Computed values

According to HSE06+D3(BJ), BiScSb2S6 (R3m) has a formation energy from the elements of -0.83 eV atom⁻¹.
According to AM05, Au4Si (Im-3m) has a calculated E_g of 0.00 eV.
At the r2SCAN level, BaLaAuO4 (I4mm) shows a formation energy from the elements of -2.10 eV atom⁻¹.
At the PBEsol level, tetragonal LaRh2PtB (P4/mmm, No. 123) shows an elastic stiffness constant C33 of 337.2 GPa, an elastic stiffness constant C44 of 34.43 GPa, an orientationally averaged unscreened plasma frequency of 2.516 eV, a Drude plasma frequency for light polarized in the basal plane of 2.691 eV, a bare c-axis plasma frequency ω_p,c of 2.124 eV and a bulk resistivity × MFP, directional mean of 51.34 10⁻¹⁶ Ω m².
At the PBEsol level, orthorhombic AlB2PAs2 (Imm2, No. 44) (+1.2% uniaxial deformation along [010]) shows a lowest zone-center optical phonon frequency (negative if imaginary) of 141.3 cm⁻¹, an average lattice thermal conductivity at room temperature of 92.43 W m-1 K-1 and an isotropic average of the lattice thermal conductivity tensor at room temperature in the absence of isotopic disorder of 93.27 W m-1 K-1.
At the PBEsol+D3 level, BaSi2 (P4332) (+1.5% uniaxial strain along [001]) shows an E(ε) − E(0) of 1.013 meV per atom and a uniaxial tensile stress (negative in compression) of 0.888 GPa.
At the GW (G0W0@r2SCAN) level, Mg2Cd4S3Se3 (Cm) (on the lattice of Mg2Pb4S3Se3) shows a calculated E_g of 1.47 eV.
At the LDA level, cubic iron(II) disulfide (at 5 gigapascals) shows a calculated minimum direct energy gap of 0.234 eV.
According to MACE-MPA-0 (machine-learned potential), trigonal CeIrCoO6 (P312, No. 149) has an elastic stiffness constant C44 of 41.69 GPa, a ν_VRH of 0.366, a longitudinal sound velocity v_l (polycrystalline) of 5.294 km s⁻¹, an aggregate shear-wave velocity V_S of 2.433 km s⁻¹ and a θ_D from elastic constants of 353.1 K.
At the HSE06 level, rhombohedral CsRhS2 (R-3m, No. 166) shows a calculated E_g of 2.07 eV.
At the r2SCAN level, rhombohedral MgHgZn3Se5 (R3m, No. 160) (with the lattice vectors of MgHgZn3S5) shows a calculated minimum direct energy gap of 1.187 eV.
As measured, unstrained MgTe (phase not stated) has a band gap of 3.6 eV. According to HSE06, NiAs-type magnesium telluride (P63/mmc, No. 194) (+1% biaxial strain parallel to (0001)) has a calculated E_g of 1.39 eV.
At the SevenNet-l3i5 (machine-learned potential) level, tetragonal Rh3Sn (I4/mmm, No. 139) shows a lowest zone-center optical phonon frequency (negative if imaginary) of 99.67 cm⁻¹.
At the PET-OMat-S (machine-learned potential) level, Nb2CoRh5 (I4/mmm) shows a VRH shear modulus G of 134.7 GPa, a modulus of elasticity (Hill average) of 337.5 GPa, a maximum zone-centre vibrational frequency of the computational cell of 246.2 cm⁻¹, an energy of mixing ΔE_mix (reference states: NbRh3 and NbCo3, both in space group Pm-3m) of 13.21 meV per atom, a ν_VRH of 0.253 and a longitudinal sound velocity v_l (polycrystalline) of 6.106 km s⁻¹.
According to PET-MAD-S 1.6 (machine-learned potential), orthorhombic Zr2TiNb6 (Fmmm, No. 69) (at 9 gigapascals) (remark: without LO-TO splitting) has a maximum zone-center phonon frequency (no LO-TO splitting) of 197 cm⁻¹.
According to HSE06+D3, tetragonal silicon tetrachloride (I-42m, No. 121) (remark: without LO-TO splitting) has a maximum zone-center phonon frequency (no LO-TO splitting) of 600 cm⁻¹.
At the LDA level, cubic TiNH (F-43m, No. 216) (sheared by +4.5% between the [001] and [110] axes) shows a calculated minimum direct energy gap of 0.521 eV.
According to HSE06, FeCo2Ga4 (I4/mmm) has a magnetic moment of 0.22 μB per atom.
At the r2SCAN level, trigonal In3As2 (P-3m1, No. 164) shows a ρ of 6.163 g/cm^3, an average nearest-neighbor distance of 2.879 Å, a lattice parameter a of 4.688 Å, a lattice parameter c of 6.998 Å and an avg. NN distance at the As site (7 neighbors) of 2.981 Å.
According to LDA, tetragonal MgBeSi2P4 (I-4, No. 82) has a formation energy from the elements of -0.36 eV atom⁻¹.
When AgCNS (C2/c) is measured, the band gap is 3.4 eV (powder, nanostructure, diffuse reflectance). According to HSE06, AgCNS (C2/c) (at 16 GPa) has a calculated E_g of 2.39 eV.
Experimentally, unstrained La2O3 (P-3m1) has a static permittivity of 30 (approximate value). According to r2SCAN, hexagonal lanthana (P-3m1, No. 164) (+3% uniaxial deformation along [11-20], cell otherwise fixed) has a total (electronic + ionic) dielectric constant of 31.4.
As measured, unstrained Cs2MgH4 (Pnma) has a volume of 23.59 Å³/atom (diffraction). At the LDA level, tetragonal Cs2MgH4 (I4/mmm, No. 139) (-1.6% uniaxial deformation along [100]) shows a V/N of 17.5 Å³/atom.
According to WC, tetragonal ZrTi5C6 (P4/mmm, No. 123) has a DOS near E_F (about ±0.4 eV) of 0.166 states/eV per atom.
According to HSE06+D3(BJ), alpha-arsenic selenide (-2% uniaxial deformation along [001]) (remark: without LO-TO splitting) has a maximum zone-center phonon frequency (no LO-TO splitting) of 295 cm⁻¹.
According to r2SCAN, tetragonal TaNbRu4Pt2 (I4/mmm, No. 139) (remark: without LO-TO splitting) has a maximum zone-center phonon frequency (no LO-TO splitting) of 245 cm⁻¹.
At the HSE06 level, hexagonal TiCuIn (P63mc, No. 186) (with the lattice vectors of HfCuIn) shows a calculated E_g of 0.00 eV.
According to r2SCAN, monoclinic SrTa2S4O2 (C2, No. 5) has a V/N of 20.6 Å³/atom.
At the r2SCAN level, cubic Mg6GeO8 (Fm-3m, No. 225) (-1.5% biaxial strain parallel to (001)) shows a V/N of 9.6 Å³/atom.
At the PBEsol level, orthorhombic Hf3TaN4 (Pmm2, No. 25) shows a bulk resistivity at room temperature of 18.3 μΩ-cm.
According to BEEF-vdW, monoclinic BiIn2SbTe6 (Cm, No. 8) (remark: doubtful: so small a gap may close between the k-points) has a calculated E_g of 0.02 eV.
According to r2SCAN+D3(BJ), hexagonal YHCl2 (P63/mmc, No. 194) has an elastic stiffness constant C13 of 6.91 GPa, an elastic stiffness constant C33 of 27.78 GPa, an elastic stiffness constant C44 of 6.88 GPa and a ν_VRH of 0.237.